Computed values

formula  space group  system  lab value  theory  remark  result
hexagonal RbVBr3  P6_3/mmc  -  ordered moment 1.5 μB (hexagonal, for V, extrapolated to 0 K)  PBEsol+SOC  not the ground state  largest on-site spin moment 2.609 μB; maximum magnitude of the site-projected orbital moment 0.008 μB
vacancy-ordered double perovskite cesium hexabromotellurate  -  -  a = 10.916 Å (single crystal, 293 K, single-crystal X-ray diffraction)  DFT-HSE06  -  theoretical density 4.104 g/cm³; nearest-neighbor distance averaged over all atoms 2.985 Å; lattice parameter along the a axis 11.22 Å; mean first-shell distance at the Br site 2.704 Å
cubic Ni3PdTl8  Pm-3m  -  -  DFT-PBEsol  -  lowest ω_opt(Γ) (< 0 if imaginary) 31.92 cm-1
Pt2Cu5Ni  I4/mmm  +2% biaxial strain in the (100) plane  -  DFT (LDA)  doubtful: the average over energy may be far from the value at the Fermi level itself, and can even change the other way  average DOS within approximately ±0.2 eV of the Fermi level 0.733 states/eV per atom
orthorhombic Sc2AgCu  Cmcm  -  -  DFT-PBEsol  -  V/N 18.0 A^3/atom
trigonal KRhTe2  P-3m1  -  -  OFR2  -  V/N 27.5 A^3/atom
tetragonal YZnNiSn2  I-4m2  -  -  DFT-HSE06  -  average DOS within approximately ±0.2 eV of the Fermi level 0.184 states/eV per atom
RhPt2Zn3  P4/mmm  -  -  DFT-HSE06  -  average DOS within approximately ±0.2 eV of the Fermi level 0.145 states/eV per atom
L12 Cu3Al  -  -  -  DFT (LDA)  -  V/N 11.6 A^3/atom
PdNi2AgSn2  Cmmm  -  -  DFT-HSE06  -  average DOS within approximately ±0.2 eV of the Fermi level 0.392 states/eV per atom
rhombohedral B7P4Sb3  R3m  -  -  DFT-r2SCAN  doubtful: the gap is so narrow that the bands may be inverted  orientationally averaged effective hole mass (harmonic average) 0.298 m_e
rhombohedral La2AsTe  R-3m  +1% biaxial strain parallel to (11-20)  -  DFT-HSE06  without LO-TO splitting  highest Γ-point phonon frequency 173 cm-1
W4Nb3  I4/mmm  -  -  PET-OMat-S (machine-learned potential)  -  lowest ω_opt(Γ) (< 0 if imaginary) 63.58 cm-1
tetragonal Mg6CuAg  I4/mmm  -  -  PET-OMat-S (machine-learned potential)  -  enthalpy of formation -0.07 eV/atom
hexagonal LaY3  P-6m2  -  -  SevenNet-l3i5 (machine-learned potential)  -  bulk modulus 36 GPa
orthorhombic LaPtSi3  Fmm2  -  -  DFT (LDA)  -  average DOS within approximately ±0.4 eV of the Fermi level 0.303 states/eV per atom